Computed values

According to r2SCAN, Ba₂ReO₃N (space group Immm, No. 71) has a heat of formation of -2.09 eV atom⁻¹.
At the r2SCAN level, Li3SF (space group P63/mmc) shows a heat of formation of -2.09 eV atom⁻¹.
According to PBE, Cu₂TiAl (space group Fm3̄m, No. 225) has a net magnetic moment μ of 0.00 μB per atom.
At the PBEsol, harmonic level, CsCdSb (space group P-6m2) (element: Cs) shows a one-dimensional root mean square displacement of cesium atoms at 298 K (PBEsol) of 0.168 Å.
At the HSE06 level, Pb₂CdF₆ (space group P3̄m1, No. 164) shows a theoretical direct band gap of 5.55 eV, a ρ of 7.32 g/cc and a decomposition energy ΔEd (compound minus competing phases) of 18 meV per atom.
At the r2SCAN level, Ba₂ZnS₃ (space group Cmc2₁, No. 36) shows a theoretical band gap of 2.29 eV. Measurements on Ba2ZnS3 (Pnma) find a band gap of 3.18 eV (powder, optical absorption spectrum).
At the r2SCAN level, YCu₂GeSi (space group I4mm, No. 107) shows a ρ of 6.53 g/cc, a decomposition energy ΔEd (compound minus competing phases) of 0 meV per atom, a cohesive energy of the solid of 4.68 eV atom⁻¹ and a DOS at the Fermi level of 0.23 per eV per atom.
At the PBE level, TiSi2-type TiGe₂ shows a ρ of 6.61 g/cc, a decomposition energy ΔEd (compound minus competing phases) of -8 meV per atom, a cohesive energy of the solid of 4.67 eV atom⁻¹ and a DOS at the Fermi level of 0.36 per eV per atom. Experimentally, it has a density of 6.69 g/cm³ (TiSi2 type, X-ray).
According to r²SCAN+U linear response, La2MnFeO6 (space group P-1) (transition: Curie) has a mean-field Curie temperature from linear-response theory of 462 K, a θCW (linear response) of -191 K, a linear-response magnon bandwidth W of 82 meV and a linear-response spin-wave stiffness constant of 246 meV Å².
At the PBE level, Ruddlesden-Popper Sr₃Mo₂O₇ (space group I4/mmm, No. 139) shows a shear elastic modulus of 63.9 GPa and an elastic modulus (E) of 168 GPa.
At the r2SCAN level, Ti₆O₁₁ (space group C2/m, No. 12) (remark: the magnetic order is undecided) shows a net magnetic moment μ of 0.12 μB per atom.
At the HSE06 level, Li₂SrGeO₄ (space group I4̄2m, No. 121) shows a theoretical band gap of 6.08 eV.
According to PBE, YMn₂Co₂ (space group I4/mmm, No. 139) has a heat of formation of -0.03 eV atom⁻¹.
At the r²SCAN+D4 level, beta-P₄S₅ (gap: HSE06, wavelength: 589, thickness: 500) shows a theoretical EP at the smallest direct gap of 0.24 eV.
At the r2SCAN level, LiCrO₄ (space group Cmcm, No. 63) shows a net magnetic moment μ of 0.17 μB per atom.
According to PBE, RbLiTe (space group P6₃/mmc, No. 194) has a net magnetic moment μ of 0.00 μB per atom.
At the r2SCAN level, K2Zr(BO3)2 (space group R-3m) shows a ρ of 3.37 g/cc, a decomposition energy ΔEd (compound minus competing phases) of -33 meV per atom and a cohesive energy of the solid of 6.19 eV atom⁻¹.
At the r2SCAN level, Gd₃Sc₂S₇ (space group C2/m, No. 12) shows a ratio of S(p) PDOS to total DOS at EF of 8 %.
At the r²SCAN+rVV10 level, pollucite-type CsGaSi₂O₆ (space group I4₁/a, No. 88) shows a theoretical direct band gap of 5.28 eV.
According to PBE, Eu₂CoAl₆ (space group Fm3̄m, No. 225) has an atomic volume of 19.0 Å3/atom.
At the r²SCAN+U+rVV10 level, LiFe₂Cl₅ (space group I4₁/amd, No. 141) shows a heat of formation of -1.31 eV atom⁻¹.
According to r2SCAN, Mn4Rh3Au (space group I4/mmm) has a largest atomic magnetic moment of 3.92 μB, a saturation magnetization of 0.00 T, a magnitude of the spin polarization at the Fermi level of 0.0 % and an energy advantage of parallel spin alignment over the best alternative arrangement of -56 meV per magnetic atom.
According to r2SCAN, Li₂Rh₄ZnGa (space group P4/mmm, No. 123) has a net magnetic moment μ of 0.00 μB per atom.
According to HSE06, CsAgBTe₂ (space group C222, No. 21) has a theoretical direct band gap of 2.33 eV.
According to r²SCAN+rVV10, Yb₃O₄Br (space group Cmcm, No. 63) has a largest atomic magnetic moment of 0.93 μB, a saturation magnetization of 0.29 T and an energy advantage of parallel spin alignment over the best alternative arrangement of 1 meV per magnetic atom.
According to r²SCAN+rVV10, CsCd₂Te₃ (space group P4₂/mmc, No. 131) has a heat of formation of -0.59 eV atom⁻¹.
According to r2SCAN, Fe₅Be₂P (space group Fmmm, No. 69) has a largest atomic magnetic moment of 2.61 μB, a saturation magnetization of 1.64 T, a magnitude of the spin polarization at the Fermi level of 32 % and an energy advantage of parallel spin alignment over the best alternative arrangement of 38 meV per magnetic atom.
At the HSE06 level, KTaS3 (space group P63mc) shows a theoretical direct band gap of 0.79 eV.
According to PBE, Cs3GdS6 (space group R32) has a ρ of 3.04 g/cc, a decomposition energy ΔEd (compound minus competing phases) of 84 meV per atom and a cohesive energy of the solid of 3.51 eV atom⁻¹.
At the PBEsol level, TiMo2C2 (space group Pbcn) shows a ρ of 7.71 g/cc and a DOS at the Fermi level of 0.43 per eV per atom.
At the r²SCAN+rVV10 level, Tl₂Cu₂O₃ (space group C2/m, No. 12) shows an atomic volume of 16.5 Å3/atom.
At the PBEsol level, Ti₂Co (space group I4/mcm, No. 140) shows a ρ of 5.97 g/cc and a DOS at the Fermi level of 1.38 per eV per atom.